At the MACE-MPA-0 (machine-learned potential) level, ZrMoN2 [P-3m1] shows a cell volume per atom of 11.4 A^3/atom.
At the GGA-PBEsol level, cubic perovskite BaTiO3 (remark: doubtful) shows a hole effective mass mh* harmonically averaged over directions of 1.101 m_e.
At the PET-MAD-S 1.6 (machine-learned potential) level, LaAl2Ge2 [P-3m1] (biaxially strained by -1.5% in the (0001) plane) shows a cell volume per atom of 22.0 A^3/atom. Experimentally, unstrained LaAl2Ge2 (P-3m1) has a volume of 22.43 Å³/atom (diffraction).
According to GGA-PBE, SnAs2S2Te2 [I-4m2] has a density of states within about 0.2 eV of the Fermi energy of 0.603 states/eV per atom.
According to r²SCAN, PdNiAg2 [Pmmm] has a highest spin magnetic moment among all atomic sites of 0.827 μ_B.
At the DFT-LDA level, Pb5C4Ge [R3m] shows an enthalpy of formation of 1.28 eV/atom.
At the GGA-PBEsol level, Fe3CoNi8 [Pmmm] (biaxially strained by -1.2% in the (001) plane) shows a calculated E_gap of 0.00 eV.
According to r2SCAN+rVV10, RuGa [Pnma] has a density of states within about 0.2 eV of the Fermi energy of 0.956 states/eV per atom.